First-principles data

We ran DFT-LDA on a sheet of TaNbMo2Se8 and found that its work function is 5.72 eV.
When TiNbCrN3 (Imm2) is calculated with DFT (PBE), the density is 6.642 g/cm³, the mean distance to the nearest neighbour is 2.092 Å, the lattice constant a is 3.019 Å, the lattice constant b is 4.296 Å, the lattice constant c is 9.053 Å and the mean distance from the Cr site to its 6 nearest neighbours is 2.112 Å.
We ran DFT-LDA on ordered Mg₀.₅Zn₀.₅O (P3m1) (biaxially strained by +1% in the (0001) plane) and found that its volume is 11.6 Å³/atom.
When SnPbCs₄Se₆ (Cm) is calculated with rev-vdW-DF2 (remark: doubtful: it includes the strain energy of another functional's geometry), the formation energy is -0.86 eV/atom.
We ran mBJ on geikielite (TiMgO₃) (remark: doubtful) and found that its hole mass (harmonic mean over directions) is 3.064 m_e.
When a free-standing 2D crystal of GeBi₂S₂Te₂ (+3.2% in-plane uniaxial strain perpendicular to the shortest lattice vector) is calculated with PET-OMat-S (machine-learned potential), the energy relative to the unstrained cell is 2.919 meV/atom and the uniaxial stress, positive in tension is 1.337 N/m.
When Si5C4Ge (P3m1) (at 12 GPa) is calculated with MACE-MPA-0 (machine-learned potential), the volume is 11.3 Å³/atom.
When SnAl₂CdO₆ (P3̄m1) (+1.5% biaxial strain in (0001), no Poisson relaxation) is calculated with PBE0, the computed band gap is 1.02 eV.
We ran DFT (PBEsol) on hexagonal CdSe (+1.5% [0001] uniaxial strain) (remark: without LO-TO splitting) and found that its highest zone-center phonon is 182 cm-1.
When monoclinic HfO2 (P21/c) is calculated with DFT (PBE), the density is 9.953 g/cm³, the mean distance to the nearest neighbour is 2.078 Å, the lattice constant a is 5.143 Å, the lattice constant b is 5.194 Å, the lattice constant c is 5.334 Å and the β of the conventional cell is 99.59 °. In experiments on HfO2 (P21/c), the density is 10050 kg/m³, or 10.05 g/cm³ (monoclinic) and a = 5.116, b = 5.172, c = 5.295 Å (on the paper's own axes).
We ran DFT (PBE) on ordered Hf₀.₅Ti₀.₅Si₀.₅Ge₀.₅ (Pm) and found that its volume is 16.7 Å³/atom.
When Mg2GaAl3O8 (Cm) (-1.2% uniaxial strain along [010]) is calculated with DFT (PBEsol), the lattice constant a is 16.89 Å, the lattice constant b is 3.076 Å, the lattice constant c is 5.433 Å, the density is 3.870 g/cm³, the mean distance to the nearest neighbour is 1.903 Å and the shortest distance from O to its first shell of neighbours is 1.756 Å.
We ran DFT (PBE) on InCuC₂O₆ (R3̄) and found that its formation energy is -1.23 eV/atom.
We ran DFT (PBEsol) on Rb2TaNbO6 (Fm-3m) (on the lattice of K2TaNbO6) and found that its computed band gap is 1.75 eV.
When BiFePb₂O₆ (Fm3̄m) (pressurized to 5 GPa) is calculated with DFT (PBEsol) (remark: not the ground state), the density of states within about 0.2 eV of the Fermi level is 0.248 states/eV per atom, the spin polarisation near the Fermi level is -78.39 % and the largest spin moment on one atom is 2.286 μB.
When AlNi (R3̄m) (biaxially strained by +3% in the (0001) plane) is calculated with DFT (PBE), the volume is 13.2 Å³/atom. Experimentally, unstrained AlNi (Pm-3m) has a volume of 11.96 Å³/atom (diffraction).